{"formula": "Ni₃Si₄ (11-20) surface", "sg": "R-3m", "case": "5.4 Å slab", "xc": "DFT-PBEsol", "density of states within about 0.2 eV of the Fermi level [states/eV per atom]": 0.410}
{"formula": "ULaAs₂ (110) surface", "sg": "P4/mmm", "case": "5.9 Å slab", "xc": "PBEsol+D3(BJ)", "density of states within about 0.2 eV of the Fermi level [states/eV per atom]": 1.682, "spin polarisation near the Fermi level [%]": 90.29, "largest spin moment on one atom [μB]": 2.244}
{"formula": "AlIrMo", "case": "(001)-oriented film, ~11 Å thick ({10-10} of the parent hexagonal lattice)", "xc": "DFT-HSE06", "density of states within about 0.2 eV of the Fermi level [states/eV per atom]": 0.377}
{"formula": "ZnPd₃Sc₄", "sg": "P4/mmm", "case": "neutral Pd monovacancy (VPd) (next to 5 Pd, 8 Sc and 1 Zn), periodic cell with 32 atoms", "xc": "SG4", "density of states within about 0.4 eV of the Fermi level [states/eV per atom]": 0.786}
{"formula": "Sn₄Pb₄SeTe₇", "sg": "Cm", "case": "neutral Pb monovacancy (VPb) (site 2 of 4), periodic cell with 48 atoms", "xc": "DFT-PBEsol", "calculated widest gap near the Fermi level [eV]": 0.376, "calculated gap between filled and empty levels [eV]": 0.000}
{"formula": "CsCl-type AlNi", "case": "Hf-on-Al substitution (HfAl), x_Hf = 6.25%", "xc": "DFT-r2SCAN", "lattice constant a [Å]": 2.887, "mean distance from the doped site to its 8 nearest neighbours [Å]": 2.552, "change in volume per atom [%]": 2.482}
{"formula": "BeRbF₃", "sg": "P2₁2₁2₁", "xc": "DFT-HSE06", "volume [Å³ per atom]": 17}
{"formula": "zero-dimensional perovskite Cs4PbBr6", "sg": "R-3c", "case": "Ga substituting for Pb, 1 in 4", "measured": "undoped Cs4PbBr6 (R-3c): optical gap = 3.94 eV (single crystal, 295 K, optical absorption)", "xc": "DFT-HSE06", "calculated widest gap near the Fermi level [eV]": 2.151, "calculated gap between filled and empty levels [eV]": 1.048, "net spin moment of the cell [μB]": 1, "largest spin moment on one atom [μB]": 0.394}
{"formula": "BaO₂", "sg": "Cmce", "case": "neutral Ba monovacancy (VBa) (site 2 of 2), periodic cell with 24 atoms", "xc": "DFT-r2SCAN", "mean outward shift of the defect site's first shell of neighbours [Å]": 0.168, "largest shift of a host atom [Å]": 0.468}
{"formula": "Co₅Mn₆Ge", "sg": "Cmmm", "xc": "DFT-PBEsol", "net moment [μB per atom]": 2.0}
{"formula": "L12 TiPd3", "sg": "Pm-3m", "case": "Li substituting for Ti, 1 in 8", "xc": "DFT-PBEsol", "substitution energy [eV]": 0.9}
{"formula": "chalcopyrite GaCuSe₂ (110) surface", "sg": "I-42d", "case": "5.9 Å slab", "xc": "SevenNet-0+D3(BJ) (machine-learned potential)", "surface energy [J/m²]": 0.6}
{"formula": "AlPt₂CaGe (100) surface", "sg": "P4/nmm", "case": "8.2 Å slab", "xc": "MACE-MPA-0 (machine-learned potential)", "surface energy [J/m²]": 1.0}
{"formula": "monoclinic double perovskite MoCaSr₂O₆", "measured": "optical gap = 2.7 eV (at room temperature, from the onset of optical absorption)", "xc": "DFT-HSE06", "calculated widest gap near the Fermi level [eV]": 3.786, "calculated gap between filled and empty levels [eV]": 3.786}
{"formula": "InZr₂N", "sg": "P6₃/mmc", "case": "Sc-on-Zr substitution (ScZr), 1 of 16 replaced", "xc": "MS-PBEl", "remark": "doubtful: it includes the strain energy of another functional's geometry", "substitution energy [eV]": -0.2}
{"formula": "Pd₆LaSi₄", "sg": "P-6m2", "case": "Ge-on-Si substitution (GeSi) (9-fold site), 1 of 12 replaced", "xc": "DFT-r2SCAN", "lattice constant a [Å]": 7.092, "lattice constant c [Å]": 4.006, "mean distance from the doped site to its 9 nearest neighbours [Å]": 2.587, "change in volume per atom [%]": 0.658}
{"formula": "stannite HgCu₂SiTe₄", "sg": "I-42m", "case": "Ga-on-Hg substitution (GaHg), 1 of 5 replaced", "xc": "DFT-HSE06", "calculated widest gap near the Fermi level [eV]": 0.614, "calculated gap between filled and empty levels [eV]": 0.000}
{"formula": "Hf2Nb2Zn", "sg": "I4/mmm", "xc": "vdW-DF2", "density of states within about 0.2 eV of the Fermi level [states/eV per atom]": 1.007}
{"formula": "BaMnRhP2", "sg": "I-4m2", "case": "neutral P vacancy, 25-atom cell, from the pure elements", "xc": "DFT (LDA)", "remark": "doubtful: it includes the strain energy of another functional's geometry", "defect formation energy [eV]": 4.0}
{"formula": "GaZr₂N (11-20) surface", "sg": "R3m", "case": "9.7 Å slab", "xc": "HISS", "work function [eV]": 3.1}
{"formula": "ilmenite-type NbLiO₃", "sg": "R-3", "case": "Co-on-Li substitution (CoLi), x_Co = 12.5%", "measured": "undoped NbLiO3 (R3c): band gap = 4.0 eV (approximate value)", "xc": "DFT-HSE06", "remark": "doubtful", "calculated widest gap near the Fermi level [eV]": 1.611}
{"formula": "Al₂La₃Mg (11-20) surface", "sg": "P-3m1", "case": "8.0 Å slab", "xc": "DFT-PBEsol", "density of states within about 0.2 eV of the Fermi level [states/eV per atom]": 1.086}
{"formula": "SnPb₇S₈", "sg": "I4/mmm", "case": "Ag-on-Pb substitution (AgPb) (site 1 of 2), 1 of 14 replaced", "xc": "DFT (LDA)", "calculated gap between filled and empty levels [eV]": 0.000}
{"formula": "epsilon-GaSe", "measured": "band gap = 1.98 eV (modulated reflectance at room temperature)", "xc": "CAM-B3LYP", "calculated widest gap near the Fermi level [eV]": 4.297, "calculated gap between filled and empty levels [eV]": 4.297}